DFT results

LDA predicts that cubic BaFeO$_3$ has a magnetic moment per atom of 0.69 μB per atom. Experiment gives it a saturation moment per atom of 0.7 μB (cubic perovskite, powder, in a saturating field, magnetisation).
r2SCAN predicts that ω-Ti (under uniaxial strain of -1.2% in the [1$\bar{1}$00] direction) (remark: without LO-TO splitting) has a top zone-centre optical mode of 236 cm-1.
HSE06 predicts that LiMgLaPd$_2$ (space group #119) (under uniaxial strain of -0.8% in the [100] direction) has a density of states within about 0.2 eV of the Fermi energy of 0.445 states/eV per atom.
PBEsol predicts that Sb$_3$Al$_2$P$_3$As$_2$ (space group #44) has a lowest zone-centre optic mode frequency (negative when imaginary) of -44.89 cm-1.
PBEsol predicts that A-type Y2O3 (space group P-3m1) has a static ε$_r$ of 19.3. Experiment gives Y2O3 (cubic, Ia-3) a static permittivity of 15.
PBEsol predicts that Ti$_4$MoRu$_3$ (space group #123) has an a of 3.055 angstrom, a c of 12.36 angstrom, a ρ$_{calc}$ of 8.503 g/cm3 and an average nearest-neighbour interatomic distance of 2.647 angstrom.
PBEsol gives NbMoCuAl$_5$ (space group #25) a density of states within about 0.2 eV of the Fermi energy of 0.333 states/eV per atom, a G$_H$ of 98.46 GPa, a VRH Young's modulus of 240.7 GPa, a polycrystalline Poisson's ratio ν (Hill average) of 0.222, a longitudinal sound speed in the polycrystalline material of 7.128 km s⁻¹ and a transverse sound velocity v$_t$ of the polycrystalline aggregate of 4.260 km s⁻¹.
AM05 predicts that ReAlSi (space group #129) has a calculated lowest direct bandgap of 1.198 eV.
r2SCAN gives Ru$_4$Al$_3$Sn (space group #229) a density of states within about 0.4 eV of the Fermi energy of 0.663 states/eV per atom, a G$_H$ of 115.2 GPa, a VRH Young's modulus of 294.3 GPa, a highest Γ-point phonon frequency of the simulation cell of 326.1 cm-1, an enthalpy of mixing ΔH$_{mix}$ from the Pm$\bar{3}$m end members RuAl and RuSn of 5.053 meV per atom and a polycrystalline Poisson's ratio ν (Hill average) of 0.277.
HSE06 gives TaMoSi (space group Fmmm) an E$_{form}$ of -0.45 eV atom⁻¹.
HSE06 predicts that Al$_2$B$_3$N$_5$ (space group #119) ((100) in-plane biaxial strain of +1%) has a calculated VBM–CBM gap of 3.73 eV.
r²SCAN+D3(BJ) gives KAlS2 (space group C2/c) a mean clamped-ion dielectric constant of 3.275 and an isotropically averaged refractive index n(λ → ∞) of 1.810.
r2SCAN gives LuScCu$_2$O$_2$Te$_2$ (space group #99) (remark: without LO-TO splitting) a top zone-centre optical mode of 519 cm-1.
HSE06+BSE predicts that Zn$_2$Ga$_3$AlO$_8$ (space group #166) (under biaxial strain of +3% in the (0001) plane, other dimensions fixed) has an index of refraction n at a wavelength of 589 nm accounting for electron-hole attraction of 1.968.
SCAN0 predicts that KYSe$_2$ (space group #160) has a calculated VBM–CBM gap of 3.93 eV.
HSE06 gives CdMnS2 (space group Pmm2) (remark: not the ground state; without LO-TO splitting) a top zone-centre optical mode of 319 cm-1.
LDA gives Mg2Cd4SeTe5 (space group P3m1) a calculated VBM–CBM gap of 0.58 eV.
r²SCAN+D3(BJ) gives Ca2LaSc (space group P4mm) (on the lattice of Ca2LaY) a density of states within about 0.2 eV of the Fermi energy of 1.268 states/eV per atom and a Fermi-surface average of v$_F$ of 1.384 10⁵ m/s.
PET-OMat-S (machine-learned potential) predicts that Ca$_2$DyS$_3$ (space group #164) has a B$_0$ of 68 GPa.
MS-B86bl gives Pt$_3$Pd$_3$Ag$_3$CdIn$_2$ (space group #35) a density of states within about 0.4 eV of the Fermi energy of 0.287 states/eV per atom.
MACE-MPA-0 (machine-learned potential) gives CsSnI$_3$ (space group #140) an E$_{form}$ of -1.11 eV atom⁻¹.
PBEsol+DMFT gives HfV$_4$ (space group #12) a calculated VBM–CBM gap of 0.00 eV.
r2SCAN predicts that MgCaZn$_3$O$_5$ (space group #44) has an a of 3.330 angstrom, a unit-cell edge length b of 3.342 angstrom, a c of 22.97 angstrom, a ρ$_{calc}$ of 4.422 g/cm3 and an average nearest-neighbour interatomic distance of 2.005 angstrom.
HSE06 predicts that Sr$_6$AsP$_3$ (space group #8) (remark: doubtful: it relaxed to a cell whose proportions differ from the given one's by over 8%) has a hole effective mass m$_h$* harmonically averaged over directions of 0.630 m0, a G$_H$ of 14.90 GPa, a VRH Young's modulus of 38.67 GPa, a highest Γ-point phonon frequency of the simulation cell of 245.8 cm-1, a polycrystalline Poisson's ratio ν (Hill average) of 0.298 and a longitudinal sound speed in the polycrystalline material of 3.800 km s⁻¹.